compound, symmetry, system, theory, remark, theoretical minimum direct band gap [eV], lab value
ordered ScTa₀.₅Nb₀.₅O₄, #3, -, GW (G₀W₀@PBE), -, 5.418, -
SnPtS2Se2, P3m1, -, PBE0@PBE, -, 2.143, -
monoclinic HfO2, P21/c, at 6 GPa, HSE06@PBE, -, 6.206, "HfO2 (monoclinic, P21/c) at ambient pressure: smallest direct gap = 5.61 eV (powder, 300 K, diffuse reflectance)"
GeSiO4, Cmmm, "+2% biaxial strain in the (001) plane, other dimensions held", HSE06@PBE, -, 4.574, -
ordered Ga₀.₈₇₅Al₀.₁₂₅P₀.₃₇₅As₀.₆₂₅, #6, ε_biax = -2% in the (001) plane, HSE06@PBE, -, 1.833, -
MgO (magnesia), #136, -, HSE, -, 5.129, "MgO (Fm-3m): band gap = 7.7 eV (direct, optical)"
orthorhombic cadmium orthostannate, -, -, HSE06@PBE, -, 1.859, -
Ag4ClI3, P3m1, -, PBE+D3(BJ), -, 1.086, -
zincblende gallium(III) phosphide, -, -1% uniaxial strain parallel to [110], GW (G₀W₀@PBE), -, 2.733, "unstrained GaP (F-43m): smallest direct gap = 2.78 eV (298 K, at zone centre)"
rutile GeO2, P42/mnm, at 9 GPa, DFT-LDA, -, 1.944, "GeO2 (rutile, P42/mnm) at ambient pressure: band gap = 4.68 eV"
spinel tin(IV) nitride, -, -, RPBE, -, 0.539, "band gap = 1.6 eV (powder, soft X-ray absorption and emission spectroscopy)"
Sn₅CdO₆, #8, +1.5% uniaxial strain parallel to [100], HSE06+D3(BJ), -, 1.937, -
Pb3ZrTi2O9, P4/mmm, -, HSE, "doubtful: the k-points may have missed a band edge, or a crossing of bands", 3.021, -
Sn₃SSe₅, #156, -, HSE06@PBE, -, 1.389, "Sn3SSe5 (alloy, P-3m1): optical gap = 1.41 eV (300 K, piezoreflectance)"
Sc2Y3B3N8, Pm, -, DFT-LDA, -, 0.933, -
ordered GaTe₀.₂₅Se₀.₂₅S₀.₅, #42, -, GGA-PBE, doubtful: the gap is so narrow that the bands may be crossed or inverted, 0.084, -
ordered Sn₀.₇₅Ge₀.₂₅O₂, #3, +2% uniaxial strain parallel to [010], HSE06@PBE, -, 2.948, -
vacancy-ordered double perovskite cesium hexachlorotellurate, -, -, GW (G₀W₀@PBEsol), -, 4.414, -
GaAl₂P₂As, #156, -1% uniaxial strain parallel to [11-20], GGA-PBE, -, 1.508, -
PdCs₂I₆, #139, -, GGA-PBE, -, 0.591, -
Bi₃SbS₂Te₄, #8, -, RPBE, doubtful: the gap is so narrow that the bands may be crossed or inverted, 0.093, -
PtSnS₄, #164, -, HSE, -, 1.987, -
ordered Ga₀.₅In₀.₅YN₂, #10, -, AM05, -, 1.703, -
InYBa₂Se₅, #36, -, GGA-PBE, -, 1.215, "band gap = 2.31 eV (powder, diffuse reflectance)"